DFT results

Crystal  Space group  System  expt.  Theory  Remark  Result
Sr2ZnO3  Immm  -  -  GW (G₀W₀@HSE06)  -  theoretical widest DOS gap near the Fermi level EF 2.775 eV; theoretical HOMO-LUMO gap 2.775 eV
silver aluminum sulfide  P3m1  Ca-for-Ag substitution, sublattice concentration 1/9  undoped AgAlS2 (I-42d): band gap = 3.13 eV (single crystal, room-temperature gap)  rSCAN  -  theoretical widest DOS gap near the Fermi level EF 1.727 eV; theoretical HOMO-LUMO gap 0.000 eV
wolframite-type nickel molybdate  -  -  band gap = 1.7 eV (polycrystal, 295 K, optical reflectance edge)  LAK  not the ground state  theoretical widest DOS gap near the Fermi level EF 1.530 eV; theoretical HOMO-LUMO gap 1.530 eV
Hf2ZrS4Se2  P3m1  I substituting for Se (next to 3 Hf), 1 in 8  -  rVV10  -  theoretical widest DOS gap near the Fermi level EF 0.362 eV; theoretical HOMO-LUMO gap 0.000 eV
ZrSSe  P2/m  -  ZrSSe (alloy, P-3m1): band gap = 1.32 eV (optical absorption)  rVV10  -  theoretical widest DOS gap near the Fermi level EF 0.364 eV; theoretical HOMO-LUMO gap 0.364 eV
MnBi2Te4  P-1  neutral Bi-on-Te antisite defect (site 3 of 4), calculated in a cell of 28 atoms  undoped MnBi2Te4 (R-3m): band gap = 0.17 eV (single crystal, 30 K, infrared interband onset)  HSE06  not the ground state  theoretical widest DOS gap near the Fermi level EF 0.420 eV; theoretical HOMO-LUMO gap 0.000 eV; total spin magnetic moment of the cell 19 μB; largest local spin magnetic moment μ_spin 4.487 μB
MgCd2HgS4  Pm  neutral H interstitial, calculated in a cell of 32 atoms  -  HSE06  -  theoretical widest DOS gap near the Fermi level EF 1.882 eV; theoretical HOMO-LUMO gap 0.000 eV
Ga3Al2N2P3  I-4m2  -  -  HSE06  -  theoretical widest DOS gap near the Fermi level EF 0.782 eV; theoretical HOMO-LUMO gap 0.782 eV
stannite-type copper zinc germanium sulfide  -  Ag-for-Cu substitution, sublattice concentration 1/8  undoped Cu2ZnGeS4 (stannite, I-42m): band gap = 2.25 eV (300 K, direct)  HSE06  -  theoretical widest DOS gap near the Fermi level EF 1.668 eV; theoretical HOMO-LUMO gap 1.668 eV
monoclinic Rb2KYF6  -  -  -  HSE06  -  theoretical widest DOS gap near the Fermi level EF 8.506 eV; theoretical HOMO-LUMO gap 8.506 eV
MgGaAlSe3Te  P1  neutral Ga-on-Al antisite, 35-atom cell  -  MVS  -  theoretical widest DOS gap near the Fermi level EF 3.002 eV; theoretical HOMO-LUMO gap 3.002 eV
zinc-blende BeS  F-43m  Si substituting for Be, 1 in 27  undoped BeS (F-43m): band gap = 5.5 eV  DSH  -  theoretical widest DOS gap near the Fermi level EF 2.414 eV; theoretical HOMO-LUMO gap 1.509 eV
Bi2S3O12  C2/c  -  -  GW (G₀W₀@r²SCAN)  -  theoretical widest DOS gap near the Fermi level EF 6.673 eV; theoretical HOMO-LUMO gap 6.673 eV
InGa5Al2N8  P-42m  Sn-for-Ga substitution (site 1 of 2), sublattice concentration 1/10  -  r²SCAN+rVV10  -  theoretical widest DOS gap near the Fermi level EF 1.891 eV; theoretical HOMO-LUMO gap 0.000 eV
MgAg2SnS4  P-42m  As substituting for S, 1 in 16  -  mBEEF  -  theoretical widest DOS gap near the Fermi level EF 0.431 eV; theoretical HOMO-LUMO gap 0.431 eV
chalcopyrite copper indium sulfide  I-42d  Sb-for-In substitution, sublattice concentration 1/8  undoped CuInS2 (chalcopyrite, I-42d): band gap = 1.55 eV  MS0  -  theoretical widest DOS gap near the Fermi level EF 0.421 eV; theoretical HOMO-LUMO gap 0.421 eV
La5GaTe8  I-4  -  -  DD-r²SCANH  -  theoretical widest DOS gap near the Fermi level EF 1.600 eV; theoretical HOMO-LUMO gap 1.600 eV
Cd2ZnS2Se  P1  -  -  vdW-DF3-opt1  -  theoretical widest DOS gap near the Fermi level EF 0.679 eV; theoretical HOMO-LUMO gap 0.679 eV
MgZrTiO5  Cm  -  -  HSE12  -  theoretical widest DOS gap near the Fermi level EF 5.245 eV; theoretical HOMO-LUMO gap 5.245 eV
In2GaAl4P7  Cm  Zn-for-Al substitution (site 4 of 4), sublattice concentration 1/8  -  r²SCAN+rVV10  -  theoretical widest DOS gap near the Fermi level EF 1.639 eV; theoretical HOMO-LUMO gap 0.000 eV
kawazulite (Bi2Te2Se)  -  Na-for-Bi substitution, sublattice concentration 1/14  Bi2Te2Se (R-3m): band gap = 0.3 eV (n-type)  DD-RSH-CAM  -  theoretical widest DOS gap near the Fermi level EF 0.610 eV; theoretical HOMO-LUMO gap 0.000 eV
Zn3STe2  C222  -  -  B3PW91  -  theoretical widest DOS gap near the Fermi level EF 1.500 eV; theoretical HOMO-LUMO gap 1.500 eV
Sc4In2AlN7  Cm  neutral missing In atom (site 2 of 2), calculated in a cell of 42 atoms  -  LDA  doubtful: the moment doesn't fit the electron count, so bands are partly filled on this k-mesh  theoretical widest DOS gap near the Fermi level EF 1.096 eV; theoretical HOMO-LUMO gap 0.000 eV
Ga3AlSe4  P63mc  -  -  r²SCAN+D3(BJ)  -  theoretical widest DOS gap near the Fermi level EF 1.490 eV; theoretical HOMO-LUMO gap 1.490 eV
La2MoO6  I41/acd  W-for-Mo substitution, sublattice concentration 1/4  La2MoO6 (I41/acd): optical gap = 3.65 eV (at an unstated temperature, by reflection spectroscopy, on a powder)  GW (G₀W₀@PBEsol)  -  theoretical widest DOS gap near the Fermi level EF 4.646 eV; theoretical HOMO-LUMO gap 4.646 eV
Sc4CdZnO8  F-43m  -  -  TASK  -  theoretical widest DOS gap near the Fermi level EF 4.599 eV; theoretical HOMO-LUMO gap 4.599 eV
CaTl2O4  Cmcm  neutral Ca vacancy, 42-atom cell  -  HSE06  -  theoretical widest DOS gap near the Fermi level EF 0.988 eV; theoretical HOMO-LUMO gap 0.000 eV
stannite-type Cu2ZnSiTe4  -  Hg-for-Zn substitution, sublattice concentration 1/4  undoped Cu2ZnSiTe4 (tetragonal, I-42m): band gap = 1.47 eV  r²SCAN0  -  theoretical widest DOS gap near the Fermi level EF 1.804 eV; theoretical HOMO-LUMO gap 1.804 eV
α-alumina  R-3c  Pt-for-Al substitution, sublattice concentration 1/16  undoped Al2O3 (α, R-3c): band gap = 8.8 eV (direct)  DD-RSH-CAM  doubtful  theoretical widest DOS gap near the Fermi level EF 4.047 eV
CaCu2O4  Pmna  P-for-O substitution (site 1 of 2), sublattice concentration 1/16  -  HSE06  -  theoretical widest DOS gap near the Fermi level EF 1.937 eV; theoretical HOMO-LUMO gap 1.937 eV; total spin magnetic moment of the cell 1 μB; largest local spin magnetic moment μ_spin 0.720 μB
Ga2Al4AsSb5  Pmm2  neutral Li interstitial, 24-atom cell  -  HSE06  -  theoretical widest DOS gap near the Fermi level EF 1.078 eV; theoretical HOMO-LUMO gap 0.000 eV
SnGe3Si2N8  R-3m  Ga-for-Si substitution, sublattice concentration 1/4  -  HSE06  -  theoretical widest DOS gap near the Fermi level EF 2.482 eV; theoretical HOMO-LUMO gap 0.000 eV; total spin magnetic moment of the cell 1 μB; largest local spin magnetic moment μ_spin 0.110 μB